DFT results

compound, symmetry, system, experiment, functional, result
Ti3Rh3Sb2As, Imm2, -, -, r2SCAN meta-GGA, volume 18.2 Å³/atom
Li2LuScO4, I-4m2, -, -, HSE06 hybrid DFT, calculated least direct gap 5.91 eV
LiAlSi₂O₆, "C2/c, No. 15", -, -, TASK, calculated excess of the least direct gap over the band gap in TASK 0.08 eV
Mg₂TaVIr₄, "R3̄m, No. 166", -, -, GGA-PBE, net moment 0.21 μB/atom
CaMgAg, "Pnma, No. 62", -, -, GGA-PBE, shear modulus 17 GPa; Young's modulus 44 GPa
KAlTiO₄, "R3, No. 146", -, -, r2SCANh, calculated least direct gap 5.89 eV; density 2.44 g/cm³
CeCu₂Si₂, "I4/mmm, No. 139", spin polarisation off, -, r2SCAN meta-GGA, energy of formation -0.59 eV/atom
Li₂CoAlO₄, "P3̄m1, No. 164", -, -, r2SCAN meta-GGA, volume 8.2 Å³/atom
CoMn2MoO6, R3, -, -, r2SCAN+U, calculated band gap 1.29 eV
MnZr₂Cl₆, "P3m1, No. 156", -, -, r2SCAN+U, net moment 0.00 μB/atom
As₃O₃Br₃, "P3̄1m, No. 162", -, -, HSE06 hybrid DFT, calculated band gap 3.66 eV
SrCrHO2, P3121, -, -, GGA-PBE, net moment 0.00 μB/atom
Ra2BiPaO6, R-3, -, -, HSE06 hybrid DFT, net moment 0.00 μB/atom
pyrite-type MnSe₂, -, -, "MnSe2 (P-3m1): saturation moment per atom = 1.3 μB (monolayer, film, approximate, MBE-grown on GaSe-seeded GaAs)", HSE06 hybrid DFT, net moment 0.00 μB/atom
Ti₄MnBeSi₂, "I4/mcm, No. 140", -, -, r2SCAN meta-GGA, density 4.57 g/cm³; energy above competing phases 53 meV/atom; cohesive energy 4.94 eV/atom; states at Fermi level 0.42 per eV per atom
Cs₂KLiBr₄, "P4₂/mcm, No. 132", -, -, r2SCAN+rVV10, energy of formation -1.88 eV/atom
MgSO₄·H₂O, "C2/c, No. 15", -, -, HSE06 hybrid DFT, net moment 0.00 μB/atom
Cr₂O₅, "C2/c, No. 15", element: Li, -, r2SCAN+U, mean binding energy of Li in the voids 3.91 eV per atom; mean voltage on filling with Li 3.91 V; swelling on filling with Li 1.5 %; Li atoms taken up per formula unit 0.5; energy above rivals once filled with Li 81 meV per atom
RbTl₂VO₄, "P2₁/m, No. 11", -, -, r2SCAN+rVV10, density 6.54 g/cm³; cohesive energy 4.66 eV/atom
RhO(OH), "Fdd2, No. 43", -, -, r2SCAN+rVV10, net moment 0.00 μB/atom
RbNaLi4Sb2, R-3m, -, -, r2SCAN meta-GGA, volume 24.7 Å³/atom
V2O5, P21/m, -, "V2O5 (orthorhombic layered (Pmmn)): optical gap = 2.3 eV (single crystal, 300 K, transmission EELS)", HSE06 hybrid DFT, calculated band gap 3.53 eV
Ba2CaOsO6, Fm-3m, -, volume = 14.60 Å³/atom (diffraction), r2SCAN meta-GGA, volume 14.6 Å³/atom
KClO₄, "I4₁/amd, No. 141", -, -, GGA-PBE, net moment 0.00 μB/atom
LuCo₄B, "P6/mmm, No. 191", -, saturation moment per atom = 0.357 μB, r2SCAN meta-GGA, net moment 0.80 μB/atom
Ag₂BaTe₂, "I4/mmm, No. 139", spin polarisation off, -, r2SCAN+rVV10, shear modulus 17 GPa; Young's modulus 45 GPa
CsMnCl₃, "R3̄m, No. 166", -, "density = 3.48 g/cm³ (CsMnCl3 I (rhombohedral, 9-layer), immersion)", GGA-PBE, density 3.38 g/cm³; energy above competing phases 7 meV/atom; cohesive energy 3.32 eV/atom
Mg₄PbBi, "P4/mmm, No. 123", -, -, r2SCAN meta-GGA, density 5.08 g/cm³; cohesive energy 2.11 eV/atom; states at Fermi level 0.463 per eV per atom
Mn₂(CN₂)S, "P6̄m2, No. 187", -, -, r2SCAN meta-GGA, largest altermagnetic splitting 0.29 eV; mean altermagnetic splitting 0.068 eV; lead of the best altermagnetic order over the best other 36.7 meV per magnetic atom
TlIF₄, "I4/mcm, No. 140", -, -, HSE06 hybrid DFT, calculated band gap 4.35 eV
Pd₂Sb, "P2₁/m, No. 11", spin polarisation off, -, r2SCAN meta-GGA, energy of formation -0.43 eV/atom
Na₂CdSe₂, "P4̄m2, No. 115", -, -, r2SCAN+rVV10, volume 24.1 Å³/atom